With r2SCAN meta-GGA, we obtain for InGa2Sb3 in I-4m2, tetragonal (+2.4% isotropic strain within the (100) plane) a volume of 32.0 Å³ per atom. With DFT (PBEsol), we obtain for Fe7W in Im-3m, cubic (applied [110]–[001] shear of +2.25%) a net moment of 1.73 μB per atom. Calculations on CaYb in Pmmn with PET-OMat-S (machine-learned potential) (remark: doubtful: it relaxed to a cell whose proportions differ from the given one's by over 8%) yield an energy of formation of 0.07 eV per atom. Calculations on MnS in P63/mmc with DFT (PBE) (remark: doubtful) yield a density of states within about 0.2 eV of the Fermi level of 0.064 states/eV per atom. Calculations on Cs2InAlH6 in Fm-3m with r2SCAN meta-GGA (remark: doubtful: it includes the strain energy of another functional's geometry) yield an energy of formation of -0.16 eV per atom. With DFT (PBE), we obtain for Zr2V3C2N3 in I4mm, tetragonal (lattice fixed to that of Zr2Nb3C2N3) a density of states within about 0.2 eV of the Fermi level of 0.790 states/eV per atom and a spin polarisation near the Fermi level of 32.65 %. Calculations on CaCu3Zn2 in Cmmm, orthorhombic (-3% isotropic strain within the (010) plane) with DFT (PBE) yield a lattice constant a of 5.098 Å, a lattice constant b of 9.196 Å, a lattice constant c of 4.007 Å, a density of 6.390 g/cm³, a mean distance to the nearest neighbour of 2.580 Å and a shortest distance from Cu to its first shell of neighbours of 2.500 Å. Calculations on Al2NP in P-4m2 with DFT-LDA yield an elastic Debye temperature of 632.3 K. With bond-order (force field), we obtain for CdZnTe2 in R3m a volume of 30.7 Å³ per atom. With r²SCAN+D3(BJ)-ATM, we obtain for Al4Se3S in P3m1, trigonal a theoretical band gap of 1.55 eV. With SevenNet-l3i5 (machine-learned potential), we obtain for FeTaS4 in Cmmm, orthorhombic (+1% isotropic strain within the (001) plane) an energy relative to the unstrained cell of 1.586 meV/atom and a mean in-plane stress, positive in tension of 1.436 GPa. Calculations on ZnReS4 in P2/m, monoclinic (P = 3 GPa) with DFT (PBEsol) yield a lattice constant a of 4.673 Å, a lattice constant b of 3.627 Å, a lattice constant c of 5.717 Å, a density of 6.509 g/cm³, a mean distance to the nearest neighbour of 2.268 Å and a shortest distance from Re to its first shell of neighbours of 2.315 Å. Calculations on Ti3NbCo8 in R3m with r2SCAN meta-GGA yield a density of states within about 0.4 eV of the Fermi level of 1.309 states/eV per atom. Calculations on W3MoS8 in Pmm2 with PET-MAD-S 1.6+D3(BJ) (machine-learned potential) yield a volume of 17.9 Å³ per atom. Calculations on SnSi5C6 in P3m1, trigonal with DFT (PBEsol) yield a lattice constant a of 3.162 Å, a lattice constant c of 15.60 Å, a density of 4.071 g/cm³, a mean distance to the nearest neighbour of 1.901 Å, a shortest distance from Sn to its first shell of neighbours of 2.047 Å and a longest distance from Sn to its first shell of neighbours of 2.187 Å. Calculations on Sn2Ge2SeTe3 in Pm, monoclinic with r²SCAN+rVV10 (remark: doubtful: two programs disagree under rev-vdW-DF2) yield a lattice constant a of 4.691 Å. Calculations on TaNb in P2_1/m, monoclinic with vdW-DF yield a density of states within about 0.2 eV of the Fermi level of 1.458 states/eV per atom and a mean Fermi velocity of 3.967 10⁵ m/s. In the lab, Ni3Fe (Pm-3m) at ambient pressure shows a volume of 11.14 Å³/atom (diffraction). Calculations on awaruite (Ni3Fe) (P = 2.5 GPa) with r2SCAN meta-GGA yield a volume of 10.7 Å³ per atom. Calculations on NbMoS2Se2 in R3m, rhombohedral with PBE+D3(BJ) yield a volume of 18.9 Å³ per atom. With DFT (PBE), we obtain for Ti4NbN5 in R-3m, rhombohedral (+1.5% uniaxial strain parallel to [11-20]) a volume of 9.9 Å³ per atom. With DFT (PBE), we obtain for WMo3N4 in P-6m2, hexagonal (+3% uniaxial strain parallel to [1-100]) a density of states within about 0.2 eV of the Fermi level of 0.374 states/eV per atom. Calculations on Hf2GeO6 in P-3m1, trigonal with SevenNet-0 (machine-learned potential) yield an elastic constant C44 of 168.6 GPa, a Poisson's ratio (Hill average) of 0.314, a longitudinal speed of sound in a polycrystal of 5.927 km/s, a transverse speed of sound in a polycrystal of 3.088 km/s and an elastic Debye temperature of 471.2 K. Calculations on Na6PtV2F18 in P1, triclinic with PBE+U yield a volume of 14.8 Å³ per atom. With LAK, we obtain for HfZrO4 in P-4m2 (-1.5% biaxial strain in the (100) plane) a theoretical smallest direct gap of 4.979 eV.